Task: estimate the r2SCAN result for triclinic Ag4S3O3 in P1 (biaxially strained by +1% in the (100) plane).
Answer: lattice constant a 4.117 angstrom, cell length b 6.001 angstrom, lattice parameter c 7.399 angstrom, mass per unit volume 5.691 g/cc, average nearest-neighbor distance ⟨dNN⟩ 2.117 angstrom and shortest center-to-vertex distance in the Ag coordination polyhedron 1.993 angstrom

Q: What does r²SCAN+D3(BJ) give for CdI2-type NiO2?
A: The lattice constant a is 2.780 angstrom, the lattice parameter c is 4.351 angstrom, the mass per unit volume is 5.170 g/cc and the average nearest-neighbor distance ⟨dNN⟩ is 1.861 angstrom.

Task: estimate the r2SCAN result for Ga3Al3P2Sb4 in P3m1 (+0.75% uniaxial strain along [11-20]).
Answer: lattice constant a 4.177 angstrom, lattice parameter c 20.70 angstrom, mass per unit volume 4.432 g/cc, average nearest-neighbor distance ⟨dNN⟩ 2.514 angstrom, shortest center-to-vertex distance in the Al coordination polyhedron 2.385 angstrom and maximum first-shell bond length around aluminum 2.677 angstrom

Q: What does HSE06+D3 give for HfSeH2 in R-3m?
A: The lattice constant a is 3.455 angstrom, the lattice parameter c is 29.32 angstrom, the mass per unit volume is 8.528 g/cc, the average nearest-neighbor distance ⟨dNN⟩ is 2.179 angstrom, the shortest center-to-vertex distance in the Se coordination polyhedron is 2.634 angstrom and the maximum first-shell bond length around selenium is 2.830 angstrom.

Q: What does r2SCAN give for hexagonal Zr3Ti3CoSe2 in P-62m?
A: The lattice constant a is 7.159 angstrom, the lattice parameter c is 3.503 angstrom, the mass per unit volume is 6.773 g/cc and the average nearest-neighbor distance ⟨dNN⟩ is 2.630 angstrom.

Q: What does r2SCAN give for Ba2N2Br in C2/c (-1.6% uniaxial strain along [100])?
A: The lattice constant a is 15.83 angstrom, the cell length b is 4.412 angstrom, the lattice parameter c is 7.257 angstrom, the mass per unit volume is 5.101 g/cc, the average nearest-neighbor distance ⟨dNN⟩ is 2.210 angstrom and the shortest center-to-vertex distance in the Br coordination polyhedron is 3.389 angstrom.

Task: estimate the r2SCAN result for TiCuAl in Imma.
Answer: lattice constant a 4.949 angstrom, cell length b 5.079 angstrom, lattice parameter c 6.909 angstrom, mass per unit volume 5.293 g/cc and average nearest-neighbor distance ⟨dNN⟩ 2.607 angstrom

Task: estimate the HSE06 result for ottemannite (Sn2S3) in Pnma ([010] axis strained uniaxially by +1%).
Answer: lattice constant a 9.207 angstrom, cell length b 3.779 angstrom, lattice parameter c 14.55 angstrom, mass per unit volume 4.378 g/cc, average nearest-neighbor distance ⟨dNN⟩ 2.551 angstrom and shortest center-to-vertex distance in the S coordination polyhedron 2.505 angstrom
Measurements on Sn2S3 (Pnma) find a = 8.864, b = 3.747, c = 14.02 Å (diffraction, on the paper's own axes). Measurements on unstrained Sn2S3 (ottemannite, Pnma) find a density of 4.87 g/cm³ (synthetic).

Q: What does PBEsol give for ZnIn2Te4 in I-4?
A: The lattice constant a is 6.104 angstrom, the lattice parameter c is 12.31 angstrom, the mass per unit volume is 5.832 g/cc, the average nearest-neighbor distance ⟨dNN⟩ is 2.696 angstrom and the average bond length from In to its 4 closest atoms is 2.810 angstrom.
Experiment gives it a = 6.122, c = 12.24 Å (defect chalcopyrite, 298 K) and a density of 5.82 g/cm³ (direct experimental density, not x-ray).

Task: estimate the r²SCAN+D3(BJ) result for monoclinic ordered In0.5Ga0.5S0.5Se0.5 in Cm (biaxially strained by -0.75% in the (001) plane).
Answer: lattice constant a 10.87 angstrom, cell length b 3.783 angstrom, lattice parameter c 4.930 angstrom, mass per unit volume 5.145 g/cc, average nearest-neighbor distance ⟨dNN⟩ 2.450 angstrom and shortest center-to-vertex distance in the Ga coordination polyhedron 2.367 angstrom

Q: What does r2SCAN give for TiNb3 in P4/mmm?
A: The lattice constant a is 4.646 angstrom, the lattice parameter c is 3.280 angstrom, the mass per unit volume is 7.657 g/cc and the average nearest-neighbor distance ⟨dNN⟩ is 2.844 angstrom.

Task: estimate the r2SCAN result for monoclinic CoPtCu10 in C2/m (pressurized to 1.5 GPa).
Answer: lattice constant a 7.301 angstrom, cell length b 7.220 angstrom, lattice parameter c 5.657 angstrom, mass per unit volume 10.46 g/cc, average nearest-neighbor distance ⟨dNN⟩ 2.515 angstrom and shortest center-to-vertex distance in the Pt coordination polyhedron 2.567 angstrom

Task: estimate the PBEsol result for Zr2AuZn in I4/mmm.
Answer: lattice constant a 4.214 angstrom, lattice parameter c 8.245 angstrom, mass per unit volume 10.09 g/cc and average nearest-neighbor distance ⟨dNN⟩ 2.948 angstrom

Task: estimate the HSE06 result for hexagonal ZnTe in P6_422 ([0001] axis strained uniaxially by +2.25%).
Answer: lattice constant a 4.284 angstrom, lattice parameter c 9.949 angstrom, mass per unit volume 6.081 g/cc, average nearest-neighbor distance ⟨dNN⟩ 2.709 angstrom, shortest center-to-vertex distance in the Zn coordination polyhedron 2.709 angstrom and maximum first-shell bond length around zinc 2.709 angstrom
When unstrained ZnTe (F-43m) is measured, the density is 5.51 g/cm³ (300 K).

Q: What does r2SCAN give for Sc2HfIr2 in P-3m1?
A: The lattice constant a is 4.469 angstrom, the lattice parameter c is 5.694 angstrom, the mass per unit volume is 11.00 g/cc and the average nearest-neighbor distance ⟨dNN⟩ is 2.757 angstrom.

Q: What does r2SCAN give for trigonal Ta2Si3C5 in P3m1?
A: The lattice constant a is 3.185 angstrom, the lattice parameter c is 13.54 angstrom, the mass per unit volume is 7.067 g/cc, the average nearest-neighbor distance ⟨dNN⟩ is 1.940 angstrom, the shortest center-to-vertex distance in the Si coordination polyhedron is 1.896 angstrom and the maximum first-shell bond length around silicon is 1.974 angstrom.

Q: What does HSE06 give for tetragonal CuCd2InS4 in I-42m?
A: The lattice constant a is 5.710 angstrom, the lattice parameter c is 11.52 angstrom, the mass per unit volume is 4.700 g/cc and the average nearest-neighbor distance ⟨dNN⟩ is 2.422 angstrom.

Q: What does r2SCAN give for MgSnF6 in Fm-3m (at 16 GPa)?
A: The lattice constant a is 7.524 angstrom, the mass per unit volume is 4.008 g/cc, the average nearest-neighbor distance ⟨dNN⟩ is 1.860 angstrom, the shortest center-to-vertex distance in the Mg coordination polyhedron is 1.852 angstrom, the maximum first-shell bond length around magnesium is 1.852 angstrom and the ΔV/V is -12.89 %.

Task: estimate the r2SCAN result for Mg2CdZn2S5 in I-4m2.
Answer: lattice constant a 3.945 angstrom, lattice parameter c 28.12 angstrom, mass per unit volume 3.430 g/cc and average nearest-neighbor distance ⟨dNN⟩ 2.406 angstrom

Q: What does r2SCAN give for Si2GeSn in P3m1 (at 1 GPa)?
A: The lattice constant a is 4.036 angstrom, the lattice parameter c is 6.732 angstrom, the mass per unit volume is 4.327 g/cc, the average nearest-neighbor distance ⟨dNN⟩ is 2.443 angstrom, the shortest center-to-vertex distance in the Ge coordination polyhedron is 2.394 angstrom and the maximum first-shell bond length around germanium is 2.551 angstrom.

Task: estimate the r2SCAN result for tetragonal Rb2KTcO4 in I-4 (pressurized to 7.5 GPa).
Answer: lattice constant a 6.261 angstrom, lattice parameter c 6.928 angstrom, mass per unit volume 4.548 g/cc, average nearest-neighbor distance ⟨dNN⟩ 2.112 angstrom, shortest center-to-vertex distance in the Rb coordination polyhedron 2.640 angstrom and maximum first-shell bond length around rubidium 2.759 angstrom

Task: estimate the r2SCAN result for monoclinic Sb2SO6 in C2/c (biaxially strained by -0.75% in the (010) plane).
Answer: lattice constant a 13.15 angstrom, mass per unit volume 4.844 g/cc, average nearest-neighbor distance ⟨dNN⟩ 1.703 angstrom, shortest center-to-vertex distance in the Sb coordination polyhedron 1.981 angstrom, maximum first-shell bond length around antimony 2.159 angstrom and strain along the (010) plane normal 0.771 %
As measured, unstrained Sb2SO6 (phase not stated) has a density of 4.89 g/cm³ (listed as specific gravity).

Task: estimate the r2SCAN result for orthorhombic PbTi2SnO6 in Amm2 (biaxially strained by +1.2% in the (001) plane).
Answer: lattice constant a 3.865 angstrom, cell length b 7.698 angstrom, mass per unit volume 6.426 g/cc, average nearest-neighbor distance ⟨dNN⟩ 1.970 angstrom, shortest center-to-vertex distance in the O coordination polyhedron 1.723 angstrom and maximum first-shell bond length around oxygen 2.032 angstrom

Q: What does HSE06 give for monoclinic ordered MgHf0.5Ti0.5N2 in P2/m ([001] axis strained uniaxially by +0.5%)?
A: The lattice constant a is 5.344 angstrom, the cell length b is 3.087 angstrom, the lattice parameter c is 5.369 angstrom, the mass per unit volume is 6.587 g/cc, the average nearest-neighbor distance ⟨dNN⟩ is 2.145 angstrom and the shortest center-to-vertex distance in the Mg coordination polyhedron is 2.212 angstrom.